Calculated properties

Compound & Space group & Case & Method & Remark & Result & measured \\
\hline
Nb3W3Ga2 & R32 & - & r²SCAN & - & lattice constant a 7.173 Å; lattice constant c 8.733 Å; density 12.42 g/cm³; mean distance to the nearest neighbour 2.602 Å; shortest distance from W to its first shell of neighbours 2.531 Å; longest distance from W to its first shell of neighbours 3.115 Å & - \\
IrPtCo₆Si₄ & No. 6 & (001) biaxial strain, ε = -0.5% & GGA-PBEsol & - & lattice constant a 5.104 Å; lattice constant b 3.713 Å; lattice constant c 7.112 Å; density 10.51 g/cm³; mean distance to the nearest neighbour 2.293 Å; shortest distance from Ir to its first shell of neighbours 2.382 Å & - \\
C14H12O8S4 & P-1 & +1% biaxial strain in the (001) plane & HSE06+D3 & - & lattice constant a 6.909 Å; lattice constant b 8.045 Å; lattice constant c 8.406 Å; density 1.639 g/cm³; mean distance to the nearest neighbour 1.247 Å; shortest distance from C to its first shell of neighbours 1.087 Å & C14H12O8S4 (P-1): a = 6.867, b = 7.878, c = 8.434 Å (single crystal, 100 K, single-crystal X-ray diffraction, on the paper's own axes) \\
C10H6Cl2N2O4 & P-1 & - & r2SCAN+D3(BJ) & - & lattice constant a 4.725 Å; lattice constant b 5.849 Å; lattice constant c 10.45 Å; density 1.740 g/cm³; mean distance to the nearest neighbour 1.213 Å; shortest distance from Cl to its first shell of neighbours 1.722 Å & a = 4.782, b = 5.826, c = 10.702 Å (single crystal, 150 K, single-crystal X-ray diffraction, on the paper's own axes) \\
SnGe3Te4 & Pmmm & at 1 GPa & r²SCAN & - & lattice constant a 4.260 Å; lattice constant b 6.046 Å; lattice constant c 8.550 Å; density 6.387 g/cm³; mean distance to the nearest neighbour 2.985 Å; shortest distance from Ge to its first shell of neighbours 2.945 Å & - \\
BaZrN₂ & No. 122 & - & r²SCAN & - & lattice constant a 6.006 Å; lattice constant c 8.622 Å; density 5.480 g/cm³; mean distance to the nearest neighbour 2.250 Å & - \\
Pt7In3 & C2/m & -0.8% uniaxial strain along [010] & r²SCAN & - & lattice constant a 14.63 Å; lattice constant b 4.049 Å; lattice constant c 5.738 Å; density 17.18 g/cm³; mean distance to the nearest neighbour 2.795 Å; shortest distance from In to its first shell of neighbours 2.769 Å & - \\
FeCoPBr & No. 25 & - & r2SCAN+rVV10 & - & lattice constant a 3.594 Å; lattice constant b 3.666 Å; lattice constant c 5.224 Å; density 5.444 g/cm³; mean distance to the nearest neighbour 2.188 Å & - \\
Ta₂V₃W & No. 166 & (112̄0) biaxial strain, ε = +1% & r²SCAN & - & lattice constant a 5.099 Å; lattice constant c 12.63 Å; density 12.36 g/cm³; mean distance to the nearest neighbour 2.677 Å; shortest distance from Ta to its first shell of neighbours 2.964 Å; longest distance from Ta to its first shell of neighbours 3.147 Å & - \\
Au₆Cu₅ & No. 71 & - & r²SCAN & doubtful & lattice constant a 4.044 Å; lattice constant c 12.03 Å & - \\
TiPtS2Se2 & P-3m1 & -2.25% biaxial strain in the (11-20) plane & r2SCAN+rVV10 & - & lattice constant a 3.521 Å; lattice constant c 11.06 Å; density 6.399 g/cm³; mean distance to the nearest neighbour 2.453 Å; shortest distance from Pt to its first shell of neighbours 2.473 Å; longest distance from Pt to its first shell of neighbours 2.482 Å & - \\
β-berlinite (aluminium phosphate) & - & - & HSE & - & lattice constant a 5.118 Å; lattice constant c 11.26 Å; density 2.378 g/cm³; mean distance to the nearest neighbour 1.553 Å & a = 5.029, c = 11.05 Å (high-quartz, high-temperature form); AlPO4 (berlinite, P3121): density = 2.62 g/cm³ (298 K) \\